DFT results

With HSE, we obtain for S<sub>4</sub>SnV (C2/m, monoclinic) a calculated electronic band gap of 0.00 eV.
Calculations on the (0001) hexagonal BiNa<sub>3</sub> surface (P6<sub>3</sub>/mmc, hexagonal) (4.8 Å slab) with HSEsol yield a calculated electronic band gap of 0.62 eV. Experiment gives BiNa3 (bilayer (two triple layers), (001) oriented, P63/mmc) a band gap of 0.41 eV (few layers, film, 2 layers, 5 K, scanning tunnelling spectroscopy).
Calculations on the (0001) alpha-quartz GeO<sub>2</sub> surface (P3<sub>2</sub>21, trigonal) (9.6 Å slab) with PBE0@PBE yield a calculated electronic band gap of 6.08 eV. Experiment gives bulk GeO2 (hexagonal, quartz type, P3121) a band gap of 6.6 eV.
Calculations on MgPbSeTe (R3m, rhombohedral) with HSE yield a calculated electronic band gap of 1.01 eV.
With HSE06@PBE, we obtain for a 2D sheet of MoS<sub>2</sub>Se<sub>2</sub>W (Pm, monoclinic) (number of layers: 1) a calculated electronic band gap of 2.20 eV. Measurements on MoS2Se2W (alloy, P63/mmc) find an optical gap of 1.74 eV (nanostructure, UV-Vis absorbance).
With GGA-PBEsol, we obtain for the (010) Cd<sub>2</sub>HgSTe<sub>2</sub> surface (Imm2, orthorhombic) (8.9 Å slab) a calculated electronic band gap of 0.80 eV.
Calculations on BaScGeSi (Amm2) with GGA-PBE yield a calculated electronic band gap of 0.00 eV.
Calculations on the (001) rutile HfO<sub>2</sub> surface (P4<sub>2</sub>/mnm, tetragonal) (19.4 Å slab) with vdW-DF-C09 yield a calculated electronic band gap of 3.62 eV. In the lab, bulk HfO2 (amorphous) shows a band gap of 5.7 eV (electron energy loss spectroscopy).
With HSE06@PBE, we obtain for a 2D sheet of 2H-Te<sub>2</sub>W (4-layer stack) a calculated electronic band gap of 1.27 eV. As measured, Te2W (1T', 6-layer polytype) has a band gap of 0.06 eV (quantum spin Hall monolayer on bilayer graphene/6H-SiC, scanning tunneling spectroscopy).
Calculations on the (110) AlAsInSb surface (P222<sub>1</sub>, orthorhombic) (13.1 Å slab) with HSE06@PBE yield a calculated electronic band gap of 1.31 eV.
With GGA-PBEsol, we obtain for the (100) Ge<sub>5</sub>Si surface (I-4m2, tetragonal) (film thickness: 6.0 Å, termination: H) a calculated electronic band gap of 1.32 eV.
With HSE06@PBE, we obtain for the (100) GeO<sub>4</sub>Zr surface (Cmmm, orthorhombic) (6.6 Å slab) a calculated electronic band gap of 3.24 eV.
Calculations on the (001) ordered W<sub>0.5</sub>Mo<sub>0.5</sub> surface (Imma, orthorhombic) (13.3 Å slab) with GGA-PBE yield a calculated electronic band gap of 0.00 eV.
Calculations on Al3InN4 (P-43m) with optB88-vdW yield a calculated electronic band gap of 2.55 eV.
With GGA-PBE, we obtain for LiNaNb<sub>2</sub>O<sub>6</sub> (R3, rhombohedral) a calculated electronic band gap of 3.27 eV.
Calculations on a 2D sheet of In<sub>2</sub>Sb<sub>2</sub>Se<sub>3</sub>Te<sub>3</sub> (Cm, monoclinic) (2-layer stack) with LDA yield a calculated electronic band gap of 0.00 eV.
With HSE06@PBE, we obtain for the (110) AlAs surface (6.1 Å slab) a calculated electronic band gap of 0.95 eV. In the lab, bulk AlAs (F-43m) shows a band gap of 2.16 eV.
Calculations on the (110) half-Heusler HfNiSn surface (F-43m, cubic) (10.8 Å slab) with LAK yield a calculated electronic band gap of 0.00 eV. Experimentally, HfNiSn (half-Heusler, F-43m) has a band gap of 0.22 eV (approximate, undoped).
Calculations on ordered Sn<sub>0.5</sub>Si<sub>0.5</sub>C (P-4m2, tetragonal) with GGA-PBE yield a calculated electronic band gap of 1.14 eV.
Calculations on the (100) surface of Ga3As2P (I-4m2) (8.0 Å film) with PBE0@PBE yield a calculated electronic band gap of 2.43 eV.
With GGA-PBE, we obtain for the (11-20) NiAs-type CrTe surface (4.0 Å slab) a calculated electronic band gap of 0.00 eV. Experimentally, bulk CrTe (B8_1 (NiAs type), P63/mmc) has a band gap of 0 eV (metallic, no gap).
Calculations on the (100) As<sub>2</sub>In<sub>2</sub>MoW surface (C2/m, monoclinic) (9.3 Å slab) with RPBE yield a calculated electronic band gap of 0.00 eV.
With HSEsol, we obtain for TaNb3P4 (Pmm2) a calculated electronic band gap of 0.00 eV.
Calculations on the (001) bcc Fe surface (12.9 Å slab) with GGA-PBE yield a calculated electronic band gap of 0.00 eV. In experiments on bulk Fe (Im-3m), the band gap is 0 eV (a metal, no gap).